Calculated properties

rhombohedral aluminium carbide [#166] (+0.75% (11-20) biaxial strain) was studied in SCAN+rVV10, where its volume per atom equals 11.5 Å3/atom. As measured, unstrained Al4C3 (R-3m) has a volume of 11.42 Å³/atom (diffraction).